Simulation summary

Calculations on the (100) surface of IrPtSi2 [Pmn21] (5.3 Å film) with r²SCAN yield a computed band gap of 0.00 eV.
With r²SCAN, we obtain for platinum replacing gold in fluorite-type AuIn$_2$ (1 out of 8) (remark: doubtful) a substitution energy E$_{sub}$ of -0.86 eV.
With PET-MAD-S 1.6 (machine-learned potential), we obtain for germanium replacing silicon in CrB-type calcium monosilicide (1 out of 16) a substitution energy E$_{sub}$ of -0.29 eV.
With PBEsol, we obtain for monoclinic TiSnSe$_4$ [P2/m] (remark: doubtful: it includes the strain energy of another functional's geometry) an E$_f$ of -0.68 eV per atom.
Calculations on tetragonal SrCaPbTiO$_6$ [I$\bar{4}$] with MACE-MPA-0 (machine-learned potential) yield an E$_f$ of -2.54 eV per atom.
With LDA, we obtain for silicon replacing gallium (site 2 of 3) in rhombohedral ordered In$_{0.5}$Ga$_{1.5}$O$_3$ [R3] (1 out of 12) a lattice parameter a of 5.100 Å, a lattice parameter c of 13.51 Å, an average of the 6 shortest interatomic distances from the doping site of 1.838 Å and a relative change in mean atomic volume of 0.036 %.
With PBE, we obtain for a neutral Mg vacancy in MgMnTi2O6 [R3] (40-atom cell) a mean outward displacement of first-shell atoms from the defect site of 0.173 Å and a max. displacement of host atoms of 0.214 Å.
Calculations on a free-standing 2D crystal of monoclinic SnGeSSe$_3$ [Pm] (1 layer thick) with rev-vdW-DF2 yield an E$_f$ of -0.17 eV per atom.
Calculations on low quartz (silicon dioxide) with PBEsol yield a lattice parameter a of 4.945 Å and a lattice parameter c of 5.438 Å. In the lab, SiO2 (P3121) shows a = 4.913, c = 5.405 Å (alpha-quartz, powder XRD).
With optB88-vdW, we obtain for Rb substituting for Cs in CsHg2 [Fd-3m] (1 in 8) (remark: doubtful: it includes the strain energy of another functional's geometry) a substitution energy E$_{sub}$ of 0.01 eV.
Calculations on a free-standing 2D crystal of 2H-tantalum(IV) sulfide (1 layer thick) with optB86b-vdW yield a work function Φ of 6.06 eV. In the lab, TaS2 (P63/mmc) shows a work function of 5.6 eV.
With PBE, we obtain for a neutral niobium-on-tantalum antisite defect in hexagonal ordered Ta$_{0.5}$Nb$_{0.5}$N [P$\bar{6}$m2] (48-atom cell, chemical potentials of the pure elements) (remark: doubtful: it includes the strain energy of another functional's geometry) an E$_f$ of -0.21 eV.
With PBE, we obtain for trigonal WMo$_3$Se$_6$Te$_2$ [P3m1] a computed widest gap in the density of states around E$_F$ of 0.388 eV and a computed E$_{LUMO}$ − E$_{HOMO}$ of 0.388 eV.
Calculations on TiNi3Al2 [P-3m1] with PBEsol yield an E$_f$ of -0.65 eV per atom.
With PBE, we obtain for rhombohedral Al$_2$NP [R3m] a cell volume per atom of 15.3 Å^3/atom.
With HSE03, we obtain for a (11$\bar{2}$0) slab of rhombohedral ordered Ga$_{0.2}$Al$_{0.8}$P [R3m] (thickness t = 3.9 Å) a VBM depth below vacuum of 6.32 eV.
With PBE+D3(BJ), we obtain for Fe substituting for Ga (next to 1 In and 3 Se) in InGa3Se2S2 [P3m1] (1 in 12) (remark: doubtful: the moment doesn't fit the electron count, so bands are partly filled on this k-mesh) a net μ$_{spin}$ per cell of 4.281 Bohr magnetons and a largest single-site spin moment (m$_{max}$) of 3.168 Bohr magnetons.
Calculations on hexagonal Nb$_3$CN$_2$ [P6$_3$22] with PET-OMAD-S (machine-learned potential) yield a cell volume per atom of 10.6 Å^3/atom.
Calculations on a sheet of SnMoO5 [P21/m] (2 layers) with HSE06@PBE yield an EA of 5.38 eV.
With r²SCAN+D3(BJ), we obtain for HfPt3S3Se5 [Pm] a cell volume per atom of 21.5 Å^3/atom.
Calculations on gallium replacing tin in triclinic ordered Si$_{0.5}$Ge$_{0.375}$Sn$_{0.125}$ [P1] (1 out of 4) with MACE-MPA-0 (machine-learned potential) yield a substitution energy E$_{sub}$ of -0.21 eV.
Calculations on a (0 0 1) slab of cubic ZnSb$_2$ [Pa$\bar{3}$] (thickness t = 16.4 Å) with LDA yield a near-Fermi-level density of states (DOS, window half-width ≈ 0.2 eV) of 0.417 states/eV per atom.
With PBE, we obtain for a (0 1 0) slab of monoclinic InGaAlBSb$_4$ [Cm] (thickness t = 4.3 Å) a computed band gap of 1.11 eV.
With PBE, we obtain for a (1 1 1) slab of bcc tungsten (thickness t = 6.4 Å) (remark: doubtful: it includes the strain energy of another functional's geometry) a γ$_{surf}$ of 3.68 J/m^2. Measurements on W (Im-3m) find a mean surface energy of 2.9 J/m².
With LDA, we obtain for a neutral Si vacancy (site 1 of 2) in MoSiC2 [P3m1] (32-atom cell) a near-Fermi-level density of states (DOS, window half-width ≈ 0.4 eV) of 0.426 states/eV per atom.
With PBE+D3(BJ), we obtain for a (0 1 0) slab of orthorhombic ordered ZnS$_{0.5}$Se$_{0.5}$ [Pmc2$_1$] (thickness t = 13.4 Å) a VBM depth below vacuum of 5.64 eV.
With r²SCAN, we obtain for a (0 0 1) slab of beta-tin silicon [I4$_1$/amd] (thickness t = 6.6 Å) (remark: doubtful: it includes the strain energy of another functional's geometry) a γ$_{surf}$ of 0.97 J/m^2. In experiments on Si (Fd-3m), the surface energy is 1.24 J/m².
With PBE, we obtain for the (010) surface of HgZn3S4 [Cm] (9.8 Å film) a mean nearest-neighbor separation of 2.343 Å, a slab thickness d between the centres of the outermost atoms of 8.488 Å and a shortest nearest-neighbor distance of 2.266 Å.
With PBEsol, we obtain for monoclinic ordered Ta$_{0.5}$Nb$_{0.5}$C [C2/m] a near-Fermi-level density of states (DOS, window half-width ≈ 0.4 eV) of 0.319 states/eV per atom.
Calculations on Bi substituting for Te (site 3 of 4) in WMoTe4 [P21/m] (1 in 16) with PBE+D3(BJ) yield a substitution energy E$_{sub}$ of 0.96 eV.
Calculations on monoclinic Al$_3$InGaP$_3$As$_2$ [Pm] with PBEsol yield a mean bond length at the In site for 4-fold coordination of 2.539 Å and a mean bond length at the Al site for 4-fold coordination of 2.411 Å.
Calculations on tungsten replacing titanium in hexagonal TiMoN$_2$ [P$\bar{6}$m2] (1 out of 9) with PBEsol yield a lattice parameter a of 2.871 Å, a lattice parameter c of 5.363 Å, an average of the 6 shortest interatomic distances from the doping site of 2.120 Å and a relative change in mean atomic volume of 0.422 %.